{"compound": "InN5Y4", "space_group": "I4/m", "method": "r2SCAN meta-GGA", "calculated minimum direct band gap [eV]": 1.82}
{"compound": "GaGeMn2", "space_group": "I4/mmm", "system": "(213) face", "method": "r2SCAN meta-GGA", "WF [eV]": 4.36}
{"compound": "Cr3Mn2", "space_group": "P-421m", "system": "(100) face", "method": "r2SCAN+rVV10", "surface energy γ [J/m²]": 2.22}
{"compound": "Fe3IrO6", "space_group": "Ia-3", "method": "HSE06 hybrid DFT", "cell volume per atom [A^3/atom]": 10.5}
{"compound": "AgBi2O6Sb", "space_group": "P21/c", "method": "r2SCAN+rVV10", "cell volume per atom [A^3/atom]": 14.4}
{"compound": "CuO2Zn", "space_group": "Cmmm", "method": "r2SCAN+U", "magnetization M [μB per atom]": 0.00}
{"compound": "Mn5O8", "space_group": "R-3", "method": "r2SCAN+U", "highest magnetic moment on any atom [μB]": 3.36, "magnetization [T]": 1.60, "energy gain of the FM state over the most stable alternative spin configuration [meV per magnetic atom]": 22.4, "measured": "Mn5O8 (C2/m): ordered moment 2.4 μB (for Mn, 9 K, neutron powder diffraction)"}
{"compound": "Ba4Tc3O12", "space_group": "R-3m", "method": "r2SCAN meta-GGA", "formation energy [eV/atom]": -2.39}
{"compound": "NTh", "space_group": "P-6m2", "method": "r2SCAN meta-GGA", "cell volume per atom [A^3/atom]": 17.4, "measured": "NTh (Fm-3m): volume 17.01 Å³/atom (diffraction)"}
{"compound": "Mg2NbN3", "space_group": "Cc", "method": "r2SCAN, at 300 K with vibrations", "phonon-corrected volume V at room temperature from the r2SCAN meta-GGA [A^3/atom]": 10.66}
{"compound": "Cu2Ge2Te3", "space_group": "P21", "method": "r2SCAN+rVV10", "magnetization M [μB per atom]": 0.00}
{"compound": "Co2LiRh", "space_group": "P3m1", "method": "r2SCAN meta-GGA", "volumetric mass density [g cm⁻³]": 7.88, "formation energy with respect to competing phases [meV per atom]": 47, "atomisation energy per atom [eV/atom]": 4.16, "density of states at the Fermi energy [per eV per atom]": 0.69}